DFT results

| Compound | Symmetry | System | measured | Theory | Result |
|---|---|---|---|---|---|
| orthorhombic Ga3Al5P5Sb3 | Pmm2 | - | - | hybrid DFT (HSE06) | calculated width of the largest electronic gap close to E_F 1.299 eV; calculated energy gap between occupied and unoccupied states 1.299 eV |
| tetragonal indium digermanate | I4_1/amd | substitutional bismuth impurity at the indium site, 1 in 8 | undoped In2Ge2O7 (C2/m): band gap 4.43 eV | DFT-PBEsol | calculated width of the largest electronic gap close to E_F 1.468 eV; calculated energy gap between occupied and unoccupied states 1.468 eV |
| CaLa2HfO6 | P21/c | Ag substituting for Ca, 1 in 4 | - | DD-r2SCANH | calculated width of the largest electronic gap close to E_F 3.600 eV; calculated energy gap between occupied and unoccupied states 2.390 eV; M_tot per cell 1 μB; largest local magnetic moment (spin contribution) 0.535 μB |
| cubic Ba2MgMoO6 | Fm-3m | - | band gap 2.7 eV (powder, diffuse reflectance) | DD-RSH-CAM | calculated width of the largest electronic gap close to E_F 4.374 eV; calculated energy gap between occupied and unoccupied states 4.374 eV |